Calculated properties

## CuSi2P3 (Imm2), at 3 GPa
r2SCAN results
lowest ω$_{opt}$(Γ) (< 0 if imaginary): 94.12 cm^-1
mean κ$_{lat}$ (T = 300 K): 33.16 W/m·K
κ$_{l}$,avg (300 K, no isotope scattering): 33.74 W/m·K

## tetragonal MgCuCd$_{2}$Se$_{4}$ (#121)
MACE-MPA-0 (machine-learned potential) results
ΔH$_{f}$: -0.6 eV per atom

## tetragonal Hg$_{2}$ZnSeTe$_{2}$ (#119)
PET-MAD-S 1.6 (machine-learned potential) results
remark: without LO-TO splitting
highest Γ-point phonon frequency: 183 cm^-1

## NaLiMgSe2 (I-4m2)
MS2 results
remark: doubtful: it includes the strain energy of another functional's geometry
ΔH$_{f}$: -1.2 eV per atom

## rhombohedral ordered AlP$_{0.5}$As$_{0.5}$ (#166), (0001) in-plane biaxial strain of +2.4%
r2SCAN results
average volume per atom: 18 Å³ per atom

## cubic LiRhIn$_{2}$ (#225)
r2SCAN results
remark: without LO-TO splitting
highest Γ-point phonon frequency: 335 cm^-1

## BaCu2SiSe2Te2 (C2)
HSE06 results
calculated direct band gap: 2.140 eV

## orthorhombic NiAu$_{2}$CuSn$_{2}$ (#71), under 16 GPa pressure
PBEsol results
DOS near E$_{F}$ (about ±0.2 eV): 0.371 states/eV per atom

## rhombohedral Pt$_{2}$Au$_{3}$ (#166), (0001) in-plane biaxial strain of -1%
OFR2 results
average volume per atom: 16 Å³ per atom

## orthorhombic AgAl (#67)
PBEsol results
ρ(300 K): 10 μΩ-cm

## monoclinic Ba$_{2}$Y$_{2}$O$_{5}$ (#12), under uniaxial strain of -4.5% in the [100] direction
r2SCAN results
average volume per atom: 17 Å³ per atom

## monoclinic Cu$_{4}$Zn$_{2}$SiGeS$_{8}$ (#6), lattice fixed to that of Cu$_{4}$Cd$_{2}$SiGeS$_{8}$
r2SCAN results
remark: without LO-TO splitting
highest Γ-point phonon frequency: 473 cm^-1

## Ti$_{2}$AlN MAX phase, under uniaxial strain of -2% in the [1$\bar{1}$00] direction
r2SCAN results
c-axis lattice parameter: 13.68 Å
ρ: 4.397 g/cm^3
mean nearest-neighbour (NN) spacing: 2.247 Å
minimum first-shell distance around Ti: 2.056 Å
longest Ti bond length in the first coordination shell: 2.077 Å
mean ε$_{trans}$: 0.408 %
lab value: unstrained Ti2AlN (P63/mmc): a = 2.999, c = 13.65 Å, density 4.31 g/cm³ (ceramic)

## trigonal Ca$_{2}$H$_{2}$O$_{2}$ClBr (#156), lattice fixed to that of Pb$_{2}$H$_{2}$O$_{2}$ClBr
PBEsol results
static relative permittivity: 11

## orthorhombic NbTa$_{2}$Ge$_{2}$Si$_{4}$ (#21)
MACE-MPA-0 (machine-learned potential) results
incompressibility: 220 GPa

## monoclinic Ru$_{2}$Ni$_{3}$ (#12)
PBEsol results
a-axis length: 4.482 Å
b lattice parameter: 2.587 Å
c-axis lattice parameter: 10.31 Å
ρ: 10.62 g/cm^3
mean nearest-neighbour (NN) spacing: 2.498 Å
mean Ni–neighbor distance (12 nearest neighbors): 2.539 Å